At the a hybrid's calculation of manganese's light (HSE06 ΔSCF on r2SCAN+U's structure, scaled to measurement) level, Ba2MgTeO6 (space group Fm-3m) (ion: Mn2+) shows an Eem(Mn²⁺) of 2.171 eV.
At the a hybrid's calculation of manganese's light (HSE06 ΔSCF on r2SCAN+U's structure, scaled to measurement) level, MgZnSnO4 (space group Imma, orthorhombic) shows an Eem(Mn²⁺) of 2.454 eV.